Q: What does BEEF-vdW give for HfMn2Ga5 [I4/mmm] (spins ferromagnetic) (remark: doubtful: it includes the strain energy of another functional's geometry)?
A: The formation energy per atom is -0.3 eV per atom.

Task: estimate the DFT (PBEsol) result for La2FeIr4Sn3 [P-4m2] (on the lattice of La2FeIr4Ge3).
Answer: S-wave velocity of the polycrystalline material 1.838 km/s and elastic Debye temperature θ_D 236.7 K

Task: estimate the DFT (PBEsol) result for LiNaBi2Te4 [P2/m].
Answer: lowest zone-centre optic mode frequency (negative when imaginary) 31.86 cm^-1

Q: What does DFT (PBEsol) give for Mg2Ru3O8 [C2/m] (remark: doubtful: two programs disagree under PBEsol)?
A: The N(E) within ~0.4 eV of E_F is 0.569 states/eV per atom, the spin polarisation near the Fermi level is -27.81 % and the highest spin moment of any atom is 1.059 Bohr magnetons.

Q: What does PBEsol+DMFT give for FeCoSi [Pnma] (at 5 GPa)?
A: The largest long-lived d-shell local moment in the paramagnetic state is 0.594 Bohr magnetons, the maximum equal-time d-shell moment is 1.778 Bohr magnetons and the m*/m_band is 1.633.

Task: estimate the DFT-LDA result for delafossite PdCoO2 (+2% uniaxial strain along [0001]).
Answer: N(E) within ~0.2 eV of E_F 0.271 states/eV per atom and average electron speed at the Fermi level 3.413 10⁵ m/s

Task: estimate the r2SCAN meta-GGA result for Ba2WTiO6 [Fm-3m] (on the lattice of Sr2WTiO6).
Answer: average nearest-neighbor distance 2.131 Å and mean distance d_avg of the 12 nearest atoms from the Ba site 2.791 Å

Q: What does DFT-LDA give for Al4SiC4 [P63mc] (+1% uniaxial strain along [0001])?
A: The theoretical lowest direct band-gap energy E_dir is 1.796 eV.
Experiment gives unstrained Al4SiC4 (hexagonal wurtzite-type Al4SiC4, P63mc) a smallest direct gap of 3.2 eV (phase modulated spectroscopic ellipsometry).

Task: estimate the N12 result for Ta2Mo4C3 [Cm].
Answer: N(E) within ~0.2 eV of E_F 0.440 states/eV per atom

Q: What does SevenNet-0 (machine-learned potential) give for Nb6V5Ni [Immm] (remark: without LO-TO splitting)?
A: The highest-frequency Γ mode without LO–TO splitting is 211 cm^-1.

Q: What does r2SCAN meta-GGA give for LiNbIrAl [F-43m]?
A: The Voigt–Reuss–Hill shear modulus is 100.3 GPa, the Young's modulus (Voigt–Reuss–Hill average) is 253.9 GPa, the elastic stiffness c11 is 267.2 GPa, the elastic stiffness c12 is 137.6 GPa and the elastic stiffness c44 is 134.4 GPa.

Task: estimate the HSE06 hybrid DFT result for Ca3Mn2FeO9 [P3m1].
Answer: highest spin moment of any atom 3.544 Bohr magnetons